Calculated properties

When the (010) surface of HfSn2GeO8 [Cmmm] (10.0 Å film) is calculated with HSE, the ionization energy is 8.31 eV. We ran HSE on a neutral vanadium-on-chromium antisite in cubic V2MoCr [Fm-3m, cubic] (32-atom cell) and found that its density of states within about 0.4 eV of the Fermi level is 0.827 states/eV per atom. We ran GGA-PBEsol on the (100) surface of Ti2TaNbN4 [I4/mmm] (8.6 Å film) and found that its surface energy is 1.44 J/m2. We ran HSE on the (110) face of monoclinic Sc6S5 [C2/m, monoclinic] (10.3 Å film) and found that its work function is 2.91 eV. We ran LDA on cubic YU3Bi4 [Pm-3m, cubic] and found that its bulk modulus is 75 GPa. We ran AM05 on 3R-CuAlO2 and found that its computed widest gap near the Fermi level is 1.959 eV and its computed gap between filled and empty levels is 1.959 eV. We ran HSE on a two-dimensional (2D) nanosheet of plumboselite (Pb3SeO5) (1 layer) and found that its ionization energy is 6.09 eV. In the lab, NaVO3 (Cc) shows a volume of 13.74 Å³/atom (diffraction). When α-NaVO3 is calculated with r2SCAN+D3(BJ), the volume is 13.5 Å³/atom.